DFT results

ordered Hf0.5Zr0.5N (space group P4/mmm); optB88-vdW; lowest optical phonon at the zone centre (negative if imaginary) 170.8 cm⁻¹
O4SiZn2 (space group I4/mmm); MACE-MPA-0 (machine-learned potential); lowest optical phonon at the zone centre (negative if imaginary) -177.9 cm⁻¹
SeTeW (space group P63mc), under biaxial strain of +0.75% in the (0001) plane; PBE+D3(BJ); lowest optical phonon at the zone centre (negative if imaginary) 27.11 cm⁻¹
TiSiO4 (space group Cmmm); LDA; lowest optical phonon at the zone centre (negative if imaginary) 124.4 cm⁻¹
alpha-PbO (space group P4/nmm), -1% biaxial strain in the (001) plane; PET-OMat-S+D3(BJ) (machine-learned potential); lowest optical phonon at the zone centre (negative if imaginary) 82.22 cm⁻¹
ordered Cd0.25Zn0.75Se0.25Te0.75 (space group Pmm2); PBEsol; lowest optical phonon at the zone centre (negative if imaginary) 41.46 cm⁻¹
Cl6Cs2PbSn (space group P4/mmm); PET-MAD-S 1.6 (machine-learned potential); lowest optical phonon at the zone centre (negative if imaginary) -69.60 cm⁻¹
Ag3Pt (space group Pm-3m), under biaxial strain of +2.25% in the (001) plane; PBEsol; lowest optical phonon at the zone centre (negative if imaginary) 100.7 cm⁻¹
CTiW (space group P3m1); PBEsol; lowest optical phonon at the zone centre (negative if imaginary) 185.7 cm⁻¹
Al3AuLa (space group I4mm), 6 GPa; BLYP; lowest optical phonon at the zone centre (negative if imaginary) 73.68 cm⁻¹
Ge3Si2Sn (space group Imm2); GFN1-xTB (tight binding); lowest optical phonon at the zone centre (negative if imaginary) 51.69 cm⁻¹
CaFeH6Mg (space group F-43m), under biaxial strain of +1.5% in the (110) plane; r²SCAN; lowest optical phonon at the zone centre (negative if imaginary) 139.2 cm⁻¹
Cd5Hg3S7Se (space group R3m); Stillinger-Weber (force field); lowest optical phonon at the zone centre (negative if imaginary) 26.39 cm⁻¹
Mg3Cd (space group Pm-3m), +2.4% uniaxial strain along [001], other dimensions held; CHGNet 0.3.0 (machine-learned potential); lowest optical phonon at the zone centre (negative if imaginary) 66.78 cm⁻¹
ordered Sn0.25Ge0.125Si0.625 (space group Cm); PBE; lowest optical phonon at the zone centre (negative if imaginary) 36.88 cm⁻¹
IrNiGeSi (space group Pm); SevenNet-0 (machine-learned potential) (remark: doubtful: it relaxed to a cell whose proportions differ from the given one's by over 8%); lowest optical phonon at the zone centre (negative if imaginary) 76.86 cm⁻¹
O6SnSrTi2 (space group P4mm); PBEsol; lowest optical phonon at the zone centre (negative if imaginary) -100.5 cm⁻¹; mean electronic relative permittivity 6.831; long-wavelength refractive index (mean over directions) 2.614; birefringence (extraordinary less ordinary index) -0.186
N2ScY (space group I41/amd); LDA; lowest optical phonon at the zone centre (negative if imaginary) 40.72 cm⁻¹
TiTaC2 (space group Pmmn), +1.6% uniaxial strain along [100]; r²SCAN; lowest optical phonon at the zone centre (negative if imaginary) 117.5 cm⁻¹
BiBr4Li (space group R-3m); PET-MAD-S 1.6+D3(BJ) (machine-learned potential); lowest optical phonon at the zone centre (negative if imaginary) 13.05 cm⁻¹
In4GaAl3N8 (space group P3m1); PET-OMAD-S (machine-learned potential); lowest optical phonon at the zone centre (negative if imaginary) 43.19 cm⁻¹
ordered Sn0.1Si0.4Ge0.5 (space group I-4); PBEsol; lowest optical phonon at the zone centre (negative if imaginary) 92.70 cm⁻¹
LiPtInGa (space group F-43m); PBE; lowest optical phonon at the zone centre (negative if imaginary) 104.3 cm⁻¹
sulvanite Cu3S4Ta; r²SCAN+D3(BJ)-ATM; lowest optical phonon at the zone centre (negative if imaginary) 85.39 cm⁻¹; mean electronic relative permittivity 5.946; long-wavelength refractive index (mean over directions) 2.438; birefringence (extraordinary less ordinary index) 0.000 [observed: Cu3S4Ta (P-43m): refractive index = 2.19 (film, at 852 nm, optical interference fringes)]